DFT results

Crystal; Space group; Case; Theory; Remark; Highest Γ-point phonon frequency [cm^-1]; experiment
La₂B₂O₄SeS; Cm, no. 8; -; SevenNet-0 (machine-learned potential); without LO-TO splitting; 1439; -
ordered InP₀.₂As₀.₄Sb₀.₄; C2/m, no. 12; -; GGA-PBEsol; without LO-TO splitting; 227; -
Sn₄Cu₂Ni; C2/m, no. 12; uniaxial strain ε = +1% along [001]; r2SCAN meta-GGA; without LO-TO splitting; 227; -
KGeP; P6₃mc, no. 186; -; PET-OMAD-S (machine-learned potential); without LO-TO splitting; 349; -
AlAuTi; P6̄m2, no. 187; -; rev-vdW-DF2; without LO-TO splitting; 340; -
CuI; P-3m1; -; r2SCAN+D3(BJ); without LO-TO splitting; 168; CuI (zinc blende (gamma), F-43m): highest zone-centre phonon 133.3 cm⁻¹ (single crystal, 10 K, first-order Raman scattering)
Co₃Si; Pm3̄m, no. 221; +1.5% (111) biaxial strain; HSE06 hybrid DFT; without LO-TO splitting; 304; -
SnCdAsSb; I2₁2₁2₁, no. 24; -; GGA-PBEsol; without LO-TO splitting; 204; -
ordered In₀.₈Ga₀.₂As₀.₆Sb₀.₄; R3m, no. 160; +1.5% (112̄0) biaxial strain; r2SCAN meta-GGA; without LO-TO splitting; 216; -
In₆ZnSiN₈; P4̄2m, no. 111; -; PET-MAD-S 1.6 (machine-learned potential); without LO-TO splitting; 754; -
Ti3Nb2Au; P4/mmm; -; GGA-PBEsol; without LO-TO splitting; 248; -
InLuSe₂; R3m, no. 160; -; PET-OMat-S (machine-learned potential); without LO-TO splitting; 158; -
Ni₂Nb; Immm, no. 71; +1.2% (001) biaxial strain; vdW-DF-cx; "doubtful: the differences between the cells may be largely numerical noise or rounding; without LO-TO splitting"; 253; -
NbTiSr₂O₆; I4/m, no. 87; -; GGA-PBEsol; without LO-TO splitting; 782; -
Ru₅TaSi₄; P4/mmm, no. 123; +1.5% (110) biaxial strain; r2SCAN meta-GGA; without LO-TO splitting; 449; -
M'-type TaGdO₄; -; -; r2SCAN meta-GGA; without LO-TO splitting; 808; -
GaAl2N3; I-4m2; +1.6% uniaxial strain along [100]; GGA-PBEsol; without LO-TO splitting; 752; -
ZnN6; C2; -2.4% biaxial strain in the (001) plane, other dimensions held; GGA-PBEsol; without LO-TO splitting; 2227; -
rutile GeO2; P42/mnm; +3.6% shear strain between [001] and [100]; MACE-MPA-0 (machine-learned potential); without LO-TO splitting; 777; unstrained GeO2 (rutile-type, P42/mnm): highest zone-centre phonon 873 cm⁻¹ (300 K, micro-Raman spectroscopy)
AlIrHfCa; F4̄3m, no. 216; -; PET-MAD-S 1.6 (machine-learned potential); without LO-TO splitting; 313; -
PbPtMg₂Sr; I4mm, no. 107; -; GGA-PBEsol; without LO-TO splitting; 267; -
Ga₂InN₂As; P3m1, no. 156; +1.2% (101̄0) biaxial strain; r2SCAN meta-GGA; without LO-TO splitting; 626; -
In₇NAs₆; R3m, no. 160; -; r2SCAN meta-GGA; without LO-TO splitting; 497; -
Bi₂O₂Te; I4/mmm, no. 139; +1.6% (110) biaxial strain; HSE06 hybrid DFT; without LO-TO splitting; 407; -